Calculated properties

UAs (P63/mmc), started as NiAs type by r2SCAN (remark: doubtful: the cell isn't fully relaxed) -> mean atomic volume 26.2 A^3/atom [experiment: UAs (Fm-3m): volume = 23.96 Å³/atom (diffraction)]
ZnSiO3 (Pmma, orthorhombic) by SOGGA (remark: doubtful) -> directionally averaged hole effective mass (harmonic mean) 1.798 m₀
Rh3Pt2Ni (P3m1, trigonal) by LDA (remark: not the ground state; doubtful: it includes the strain energy of another functional's geometry) -> enthalpy of formation 0.10 eV/atom
BaSn (R-3m, rhombohedral) by r2SCAN (remark: doubtful) -> mean density of states in a window of roughly ±0.2 eV centred on EF 0.706 states/eV per atom, average Fermi velocity 6.129 10⁵ m/s, energy per atom referenced to the P63/mmc structure 223.9 meV/atom
Ca2AlBiO6 (I4/m) by MS2 (remark: doubtful) -> directionally averaged hole effective mass (harmonic mean) 1.721 m₀
Pd6CoSi7 (P4/mmm, tetragonal) by PET-OMat-S (machine-learned potential) -> mean atomic volume 13.8 A^3/atom
Fe6CoAl (P4/mmm, tetragonal) by LDA -> net spin moment 1.80 Bohr magnetons per atom
C4H4As8 (P21/c), at 2 GPa by PET-OMAD-S+D3(BJ) (machine-learned potential) -> mean atomic volume 15.0 A^3/atom
Mn3Pb (Pm-3m, cubic) by PBEsol (remark: not the ground state) -> B0 106 GPa
TaNb3Co8Al4 (Pm-3m, cubic) by r2SCAN (remark: doubtful: it includes the strain energy of another functional's geometry) -> enthalpy of formation -0.49 eV/atom
MgTiZnGa (Pmmm, orthorhombic) by vdW-DF-C09 -> polycrystalline transverse sound velocity 3.447 km s⁻¹, Debye temperature from elastic constants 452.3 K
Mg3In2O6 (R3m, rhombohedral) by HSE06 -> B0 138 GPa